DFT results

| Compound | Symmetry | System | Functional | Remark | Result | observed |
|---|---|---|---|---|---|---|
| Ta2F | Fmmm, no. 69 | neutral F_i, supercell size: 36 atoms | PBEsol | - | density of states within about 0.4 eV of the Fermi level 0.619 states/eV per atom | - |
| IrTiO4 | Cmmm, no. 65 | N_O (next to 1 Ir and 2 Ti), substituted fraction x = 1/16 | PBEsol | - | lattice constant a 6.430 Å; lattice constant b 6.467 Å; lattice constant c 3.062 Å; mean distance from the doped site to its 3 nearest neighbours 1.939 Å; change in volume per atom 0.340 % | - |
| LaRuSi | P4/nmm | Sb substituting for Si, 1 in 8 | r2SCAN | - | substitution energy 0.28 eV | - |
| chalcopyrite silver gallium disulfide(1 1 0) surface | - | t_film = 12.0 Å | PBEsol | - | ionization potential 5.98 eV | - |
| SnOS | P213 | (001) surface, 11.5 Å film | PBE | doubtful: it includes the strain energy of another functional's geometry | surface energy 0.55 J/m² | - |
| InSc2N3(0 0 1) surface | Immm, no. 71 | t_film = 19.2 Å | WC | - | theoretical band gap 0.46 eV | - |
| Al3InO6 | R3, no. 146 | - | PBEsol | - | lattice constant a 4.965 Å; lattice constant c 13.32 Å | - |
| PbSnS2 | P4/mmm, no. 123 | - | MACE-MPA-0 (machine-learned potential) | doubtful: the cell and its end members may not have kept one structure | energy of mixing from PbS and SnS in the Fm-3m structure 4.829 meV/atom | - |
| Pt2CoRh(0 1 0) surface | C2/m, no. 12 | t_film = 6.7 Å | PBEsol | - | density of states within about 0.2 eV of the Fermi level 1.568 states/eV per atom; spin polarisation near the Fermi level -21.39 %; largest spin moment on one atom 2.060 μB | - |
| BaTiO3 | C2221 | neutral O vacancy (site 4 of 5), 30-atom cell | PBEsol | - | mean outward shift of the defect site's first shell of neighbours 0.226 Å; largest shift of a host atom 0.387 Å | - |
| L12 Ag3Mg(1 1 1) surface | - | t_film = 4.7 Å | PBEsol | - | theoretical band gap 0.00 eV | - |
| Ca3GeO | Imma, no. 74 | As_Ge, substituted fraction x = 1/6 | PBEsol | - | lattice constant a 6.593 Å; lattice constant b 9.349 Å; lattice constant c 6.620 Å; mean distance from the doped site to its 12 nearest neighbours 3.331 Å; change in volume per atom -0.437 % | - |
| Hf3SSe3Te2 | Cm, no. 8 | - | PBE+D3(BJ) | - | mean spacing of the layers 6.331 Å | - |
| TiS3 | P21/m | Sc substituting for Ti, 25% Sc | r2SCAN+D3(BJ) | - | theoretical widest gap near the Fermi level 0.493 eV; theoretical gap between filled and empty levels 0.000 eV | undoped TiS3 (P21/m): band gap = 0.9 eV (77 K, photocurrent spectroscopy) |
| barium hexafluoroplumbate(IV) (BaPbF6) | R-3m, no. 166 | (0001) biaxial strain, ε_∥ = +1.6% | HSE06@PBE | - | theoretical gap between filled and empty levels 5.059 eV | - |
| orthorhombic BaCl2 | Pnma | (001) surface, 14.0 Å film | HSE06@PBE | - | electron affinity 1.17 eV | - |